Computed values

Compound & Symmetry & Method & Average volume per atom [A^3/atom] & experiment \\
\hline
Cu(NO3)2 & Pmc21 & r2SCAN+U+rVV10 & 13.4 & Cu(NO3)2 (Pmn21): volume = 12.92 Å³/atom (diffraction) \\
CuNi3Zn4 & P4/mmm, no. 123 & r2SCAN & 11.8 & - \\
Cu5Sn4 & C2/m, no. 12 & r2SCAN & 17.5 & - \\
Bi2LaSe & Cmcm, no. 63 & rev-vdW-DF2 & 31.5 & - \\
AgS2Sc & I-42d, no. 122 & r2SCAN & 24.2 & - \\
Cs2InIrSe2Te2 & R-3m, no. 166 & r2SCAN & 30.9 & - \\
Ti7In2B12 & Fmm2 & PBEsol & 10.0 & - \\
InPtSb & F-43m, no. 216 & r2SCAN & 22.6 & - \\
I8RuZn3 & P63mc, no. 186 & HSE06+D3 & 29.4 & - \\
Cs2WO4 (cesium tungstate) & Cmcm, no. 63 & r2SCAN+rVV10 & 24.3 & - \\
Ba3HfO5 & P3121, no. 152 & HSE06 & 18.7 & - \\
C-type aluminum metaphosphate & - & r2SCAN & 11.5 & volume = 11.39 Å³/atom (diffraction) \\
Ge3Sc2Te & Cmcm, no. 63 & r2SCAN+rVV10 & 20.1 & - \\
BaCu2S3SeSn & Ama2, no. 40 & r2SCAN & 24.1 & - \\
La3P2Sb & Immm, no. 71 & r2SCAN+rVV10 & 30.0 & - \\
CsMgP & P4/nmm, no. 129 & r2SCAN & 29.2 & - \\
AsAuS2 & R-3, no. 148 & r2SCAN+rVV10 & 21.2 & - \\
Ba2N6O6Sr2W3Zr & Amm2, no. 38 & r2SCAN+rVV10 & 13.7 & - \\
HgGeTeO6 & P312 & r2SCAN+rVV10 & 12.2 & - \\
Cs2Lu4MgTe8 & Pmma, no. 51 & r2SCAN+rVV10 & 34.1 & - \\
GeNa2S4Sr & Fmm2, no. 42 & HSEsol & 22.0 & GeNa2S4Sr (R3c): volume = 23.15 Å³/atom (296 K, diffraction) \\
Cu2S3Si & C2, no. 5 & HSE06 & 17.9 & - \\
Al4SnTe4 & I-4, no. 82 & r2SCAN & 31.6 & - \\
B16Hg2Mo2Ta5Ti2 & R-3m, no. 166 & r2SCAN & 10.1 & - \\
KTi3Si3As3 & Fmmm & r2SCAN & 20.1 & - \\
N3O2Zr4 & P-3m1, no. 164 & r2SCAN & 12.9 & - \\
B4O12Si3 & I-43d, no. 220 & r2SCAN & 13.8 & - \\
Bi8Ni4Pb4Tl & P21, no. 4 & r2SCAN & 29.0 & - \\
Cd15Ge8P32PbSi8 & P-4, no. 81 & HSE06 & 22.1 & - \\
PbO (lead(II) oxide) & P4/n, no. 85 & HSE06+D3 & 20.4 & PbO (P4/nmm): volume = 19.67 Å³/atom (182 K, diffraction) \\
LuRu4Sc2W & Fd-3m, no. 227 & r2SCAN & 16.3 & - \\
KMnO8W2 & P-1, no. 2 & r2SCAN & 12.9 & - \\